Within DFT (r2SCAN), ordered InP₀.₇₅As₀.₂₅ (P3m1) (+0.8% axial strain in the [0001] direction) is found to have a volume of 26.5 Å³/atom.
Within hybrid DFT (HSE06), ordered Hg₀.₂₅Mg₀.₅Zn₀.₂₅Se₀.₂₅Te₀.₇₅ (Amm2) is found to have a volume of 31.1 Å³/atom.
Pb5SnSe3Te3 (P3m1) was studied in hybrid DFT (HSE06), where its volume equals 31.5 Å³/atom.
Ti₃MoCuNi (I4/mmm) (under biaxial strain of -1% in the (110) plane) was studied in hybrid DFT (HSE06), where its volume equals 14.4 Å³/atom.
GaAl3P3As (Pm) was studied in r2SCAN+SOC, where its volume equals 21.1 Å³/atom.
Au₃Ag (I4/mmm) was studied in r2SCAN+D3(BJ), where its volume equals 17.1 Å³/atom.
Within PBEsol+D3(BJ), Ba₃SnS₄ (Pmm2) (under 2 GPa pressure) is found to have a volume of 26.5 Å³/atom.
Within DFT (r2SCAN), LiPbN (P63mc) is found to have a volume of 17.1 Å³/atom.
AgCuAl (Fmmm) was studied in hybrid DFT (HSE06), where its volume equals 15.8 Å³/atom.
As measured, C (Fd-3m) has a volume of 5.67 Å³/atom (293 K, diffraction). C (Fd-3m) was studied in DFT (LDA), where its volume equals 5.5 Å³/atom.
As measured, unstrained Mg2SiO4 (Fd-3m) has a volume of 9.36 Å³/atom (diffraction). Within DFT (PBEsol), ringwoodite (magnesium orthosilicate) (-3% axial strain in the [111] direction) is found to have a volume of 9.3 Å³/atom.
Experiment gives unstrained H2CdO2 (Cm) a volume of 9.85 Å³/atom (diffraction). H2CdO2 (Cm) (+1% biaxial strain in the (001) plane) was studied in SevenNet-l3i5 (machine-learned potential), where its volume equals 10.5 Å³/atom.
ordered Zn₀.₂₅Cd₀.₇₅S (I-42m) was studied in MS1, where its volume equals 24.2 Å³/atom.
Experiment gives unstrained ZnS (10-layer polytype, P63mc) a volume of 19.76 Å³/atom (diffraction). 10H-ZnS (P63mc) (-0.75% biaxial strain in the (11-20) plane) was studied in DFT (r2SCAN), where its volume equals 19.4 Å³/atom.
Within PET-MAD-S 1.6 (machine-learned potential), Y₂PtAl (Amm2) is found to have a volume of 23.9 Å³/atom.
Within DFT (r2SCAN), SrAg2Se2 (R-3m) is found to have a volume of 24.1 Å³/atom.
MgHg2BeTe4 (P-4m2) was studied in DFT (r2SCAN), where its volume equals 31.5 Å³/atom.
Within rVV10, ordered In₀.₁₂₅Ga₀.₈₇₅Se₀.₇₅S₀.₂₅ (P3m1) (under 2 GPa pressure) is found to have a volume of 24.0 Å³/atom.
Cs4Na2Li2TeSe3 (Fmm2) was studied in DFT (r2SCAN), where its volume equals 33.4 Å³/atom.
Ti4Pt4SnSi3 (I-42m) was studied in DFT (PBEsol), where its volume equals 17.3 Å³/atom.
TbY₂AuZn₂ (P-3m1) was studied in hybrid DFT (HSE06), where its volume equals 23.2 Å³/atom.
Within Hartree-Fock, Mg₄ZnCdSe₆ (C2/m) is found to have a volume of 22.2 Å³/atom.
Within DFT (r2SCAN), WMoTaC₃ (P-6) is found to have a volume of 10.7 Å³/atom.
half-Heusler ScRhTe (under biaxial strain of +0.75% in the (001) plane) was studied in DFT (r2SCAN), where its volume equals 20.8 Å³/atom.